Calculated properties

Li3Ti3As4 (space group P-3m1) / r²SCAN / cell volume per atom 15.9 A^3/atom
rutile VO2 (space group P42/mnm) / r2SCAN+U / cell volume per atom 9.8 A^3/atom; vs experiment: volume = 9.77 Å³/atom (diffraction)
CaU2N4 (space group R-3m) / r²SCAN / cell volume per atom 14.1 A^3/atom
Sm5CuBi3 (space group P63/mcm) / r²SCAN / cell volume per atom 28.2 A^3/atom